Formula  Space group  System  Theory  Remark  Result  experimental value
C4H9NO4Te  Pc  -  rVV10  -  E_f -0.59 eV atom⁻¹  -
PtCoGeSi  #99  -  DFT (LDA)  -  volume per atom 13.2 Å³ per atom  -
cubic perovskite BaFeO3  -  -  r2SCAN+SOC  -  magnetic moment 0.80 μB/atom  saturation moment per atom = 0.7 μB (cubic perovskite, powder, in a saturating field, magnetisation)
In3Sb2As  #139  +0.8% uniaxial strain parallel to [110]  PET-OMat-S (machine-learned potential)  -  strain energy 0.491 meV/atom; σ_uniaxial (tensile > 0) 0.716 GPa  -
YOs2Ge2  I4/mmm  -  hybrid DFT (HSE06)  -  E_f -0.48 eV atom⁻¹  -
Mn8Ge  #139  -  PET-OMat-S (machine-learned potential)  -  E_f -0.04 eV atom⁻¹  -
La2V2C3  #12  in the La2Cr2C3 lattice  DFT (r2SCAN)  -  average nearest-neighbor distance 2.141 Å; V-site bond length averaged over the 4 nearest neighbours 1.979 Å  -
HfMnRhGe  #216  -  DFT (LDA)  without LO-TO splitting  ω_max(Γ) 246 cm-1  -
AgAl2S4  P-42m  +1% biaxial strain in the (001) plane  HISS  -  electronic DOS in a window of about ±0.2 eV centered on the Fermi energy 0.515 states/eV per atom; strain energy 1.375 meV/atom; mean in-plane normal stress in the tension-positive convention 0.878 GPa  -
ordered Ba0.5Sr0.5Bi2O6  #12  -0.8% biaxial strain parallel to (001)  optPBE-vdW  -  electron effective mass m* 0.42 m_e  -
spinel cadmium gallium oxide  -  under an applied pressure of 4 GPa  DFT (r2SCAN)  -  volume per atom 11.3 Å³ per atom  -
NbAl3  Pmm2  -  DFT (r2SCAN)  -  electronic DOS in a window of about ±0.2 eV centered on the Fermi energy 0.353 states/eV per atom; mean carrier speed at the Fermi energy 4.076 10⁵ m/s; structural energy difference relative to the Pm-3m form 51.49 meV/atom  -
Sr2FeTaO6  Fm-3m  -  DFT-PBEsol  doubtful: two programs disagree under PBEsol  polycrystalline longitudinal sound velocity 5.889 km/s; transverse acoustic velocity vT in polycrystalline form 3.228 km/s; Debye temperature from elastic wave velocities 462.2 K  -
Pt3AuPd2Cu6  #107  +1.5% biaxial strain parallel to (100)  SG4  -  theoretical bandgap 0.00 eV  -
ordered InZrSe1.5S1.5  #6  -  hybrid DFT (HSE06)  -  electronic DOS in a window of about ±0.2 eV centered on the Fermi energy 0.395 states/eV per atom  -
AlB4NP4  #160  -  SCAN+rVV10  -  electronic DOS in a window of about ±0.2 eV centered on the Fermi energy 0.138 states/eV per atom  -
BiAs5S2Te7  #8  -  DFT (LDA)  doubtful: the gap is so narrow that the bands may be inverted  direction-averaged hole mass mh (harmonic mean) 0.203 m_e  -
HfTiSnS6  #156  -  AK13  -  direction-averaged hole mass mh (harmonic mean) 1.533 m_e  -
scandium disilicide (ScSi2)  #191  -  DFT (LDA)  -  E_f -0.47 eV atom⁻¹  -
ZnN6  #5  -3% biaxial strain parallel to (001)  hybrid DFT (HSE06)  -  a-axis lattice constant 10.83 Å; length of lattice vector b 5.577 Å; length of lattice vector c 7.477 Å; volumetric mass density 2.469 g/cm3; average nearest-neighbor distance 1.279 Å; minimum distance from N to its nearest neighbors 1.133 Å  -
CaNbB4  #191  -  DFT (r2SCAN)  without LO-TO splitting  ω_max(Γ) 782 cm-1  -
SrRh2SiGe  #107  -  DFT (r2SCAN)  -  electronic DOS in a window of about ±0.2 eV centered on the Fermi energy 0.287 states/eV per atom  -
Sr6IrO  P-31m  +0.8% uniaxial strain along [0001]  PET-OMAD-S (machine-learned potential)  -  volume per atom 38.9 Å³ per atom  -
LiNiGa6  #123  -  DFT-PBEsol  without LO-TO splitting  ω_max(Γ) 256 cm-1  -